DFT results

* Zn3CdSSe3 (R3m): GW (G0W0@PBE) calculated bandgap energy 2.18 eV
* LiSbTe2 (P-3m1), -3% strain along [0001], no Poisson relaxation: MACE-MPA-0 (machine-learned potential) lowest optical-branch frequency at the BZ center (negative for an imaginary mode) 69.45 cm-1
* ZrTiTe4, sheet, +2.4% biaxial strain in its plane: PET-OMat-S (machine-learned potential) lowest optical-branch frequency at the BZ center (negative for an imaginary mode) 28.60 cm-1
* Sn2Se3S (R-3m): MACE-MPA-0 (machine-learned potential) B0 35 GPa
* TiHfS4 (P-3m1), [0001] axis strained uniaxially by -1.2%: PET-MAD-S 1.6+D3(BJ) (machine-learned potential) lowest optical-branch frequency at the BZ center (negative for an imaginary mode) 34.17 cm-1
* Pt6GeSi2 (P-62m), -2% uniaxial strain along [11-20]: DFT (PBEsol) volume 14.7 Å^3/atom
* NbWSe2Te2 (P3m1): r2SCAN meta-GGA (remark: doubtful: it includes the strain energy of another functional's geometry) ΔHf -0.51 eV per atom
* CrBr2 (C2/m): PBEsol0 (remark: not the ground state) total magnetic moment per atom 1.33 μ_B/atom
* TeMoO6, sheet, +1.5% equibiaxial in-plane strain: DFT (PBEsol) energy difference ΔE with respect to the unstrained lattice 3.313 meV atom⁻¹, mean in-plane 2D stress (positive = tensile) 2.159 N/m
* Ag2FI (R-3m): PET-MAD-S 1.6 (machine-learned potential) (remark: doubtful: it relaxed to a cell whose proportions differ from the given one's by over 8%) second-order elastic constant C44 12.83 GPa, ν (Hill average) 0.409, polycrystalline longitudinal elastic wave velocity vl 2.926 km s⁻¹, transverse sound velocity vt of the polycrystalline aggregate 1.147 km s⁻¹, Debye characteristic temperature from elastic data 141.4 K
* Ge5Si11 (Pm), biaxial ε∥ = -0.5%, (001) plane: GLLB-SC calculated direct gap Eg,dir 0.879 eV
* CaHCl, sheet: PBE+SOC CBM depth below vacuum 2.49 eV
* Ti2HfBa3O9 (P-3m1): r2SCAN meta-GGA ΔHf -3.55 eV per atom
* PbMgSeTe (R3m): PET-OMat-S (machine-learned potential) modulus of rigidity (Hill average) 23.32 GPa, Young's modulus (Voigt–Reuss–Hill average) 59.47 GPa, second-order elastic constant C11 72.98 GPa, second-order elastic constant C12 30.50 GPa, second-order elastic constant C13 29.33 GPa, second-order elastic constant C33 72.42 GPa
* Hg3SSeTe (P3m1): MACE-MPA-0 (machine-learned potential) second-order elastic constant C44 12.07 GPa, ν (Hill average) 0.343, polycrystalline longitudinal elastic wave velocity vl 2.796 km s⁻¹, transverse sound velocity vt of the polycrystalline aggregate 1.367 km s⁻¹, Debye characteristic temperature from elastic data 144.3 K
* zincblende GaSb: SCAN (remark: doubtful: the gap is so narrow that the bands may be crossed or inverted) calculated bandgap energy 0.07 eV [experiment: band gap = 0.73 eV (zincblende, 300 K)]
* V2O5 (I4/mmm): DFT (PBE) density of electronic states g(E) within roughly 0.2 eV on either side of the Fermi level 0.311 states/eV per atom
* NbAs (P-6m2): DFT (PBEsol) density of electronic states g(E) within roughly 0.2 eV on either side of the Fermi level 0.197 states/eV per atom
* Si2CGe (Cm): PW91 density of electronic states g(E) within roughly 0.4 eV on either side of the Fermi level 0.178 states/eV per atom
* Cu4PtLu (F-43m): DFT (PBEsol) volume 13.7 Å^3/atom
* Co4FePt3 (I4/mmm): DFT (PBEsol) density of states at the Fermi level 1.150 states/eV per atom, largest atomic spin magnetic moment 2.888 μ_B
* γ''-FeN, at a pressure of 12 GPa: DFT (PBEsol) (remark: doubtful) volume 8.8 Å^3/atom [experiment: FeN (F-43m) at ambient pressure: volume = 9.99 Å³/atom (diffraction)]
* YInCs2Br6 (Fm-3m): MACE-MPA-0 (machine-learned potential) lowest optical-branch frequency at the BZ center (negative for an imaginary mode) -29.50 cm-1
* Cd2SeTe (P3m1): DFT (PBEsol) (remark: without LO-TO splitting) highest optical phonon frequency at Γ 176 cm-1